Calculations on CsCuH4 (I4/mcm) with r2SCAN meta-GGA yield an atomic volume of 18.0 A^3/atom. Calculations on Li₄GeO₄ (lithium orthogermanate) (#63) with GGA-PBE yield an atomic volume of 9.9 A^3/atom. When it is measured, the volume is 9.60 Å³/atom (diffraction). Calculations on Cu₃Sr₂O₄Br₂ (#139) with GGA-PBE yield an atomic volume of 19.1 A^3/atom. Experimentally, Cu3Sr2O4Br2 (I4/mmm) has a volume of 18.22 Å³/atom (diffraction). With r²SCAN+D4, we obtain for IF₃ (iodine trifluoride) (#62) an atomic volume of 16.8 A^3/atom. With r2SCAN meta-GGA, we obtain for BiNi₃ (#139) an atomic volume of 16.4 A^3/atom. Calculations on hexagonal Laves phase Os₂Zr with r2SCAN meta-GGA yield an atomic volume of 16.7 A^3/atom. In experiments on it, the volume is 16.57 Å³/atom (diffraction). Calculations on KOs₂O₆H (#9) with r²SCAN+rVV10 yield an atomic volume of 13.4 A^3/atom. With r2SCAN meta-GGA, we obtain for AuPtMn₄ (#123) an atomic volume of 15.2 A^3/atom.